Crystal; Symmetry; Case; Method; Calculated band gap [eV]; experiment
AgZnBiS4; I-4; at a pressure of 0.5 GPa; HSE06; 0.85; -
brookite (TiO2); -; [010] axis strained uniaxially by +1.5%; GFN1-xTB (tight binding); 2.04; unstrained TiO2 (brookite, Pbca): band gap 3.3 eV
ordered AlSe0.625S0.375; P3m1; -; HSE06@PBE; 1.93; -
Cs2InPBr6; P4/mmm; -; r²SCAN; 0.00; -
ordered KTa0.5Nb0.5O3; P4/mmm; [001] axis strained uniaxially by +1.2%; HSE06; 2.76; unstrained KTa0.5Nb0.5O3 (alloy): band gap 3.6 eV
YRu3SnSi; P-6m2; -; RPBE; 0.00; -
ordered Ga1.5Al1.5N2As; Cm; -; PBE+D3(BJ); 0.00; -
Sr2SnTiO6; Pmm2; -; HSE06; 3.67; -
AlMoN2; R-3m; -; GGA-PBE; 0.00; -
GeSi2O6; C2; -; HSE06; 6.48; -
cubic CsPbF3; -; [111] axis strained uniaxially by -1%; HSE06@PBE; 3.25; -
CdZnSSe; P3m1; on the lattice of HgZnSSe; HSE06@PBE; 2.15; Cd0.5Zn0.5S0.5Se0.5 (wurtzite, P63mc): band gap 2.43 eV (film, 300 K, optical transmission)
PdBr2; C2/c; +3.6% shear, axes [001] and [010]; PBE0@PBE; 2.44; -
Bi2ScIn3Sb2Te12; -; free-standing 2D crystal, +3% equibiaxial in-plane strain; RPBE; 0.30; -
InGaO3; R32; -; GW (G0W0 from PBEsol); 2.63; InGaO3 (β-Ga2O3 type, C2/m): band gap 3.3 eV (approximate)
PbPtBr6; R-3m; -; GGA-PBE; 1.10; -